Simulation summary

BaAl2Te4 (space group P4/nbm); r²SCAN; atomic volume 36.0 Å^3/atom [expt.: volume = 34.77 Å³/atom (diffraction)]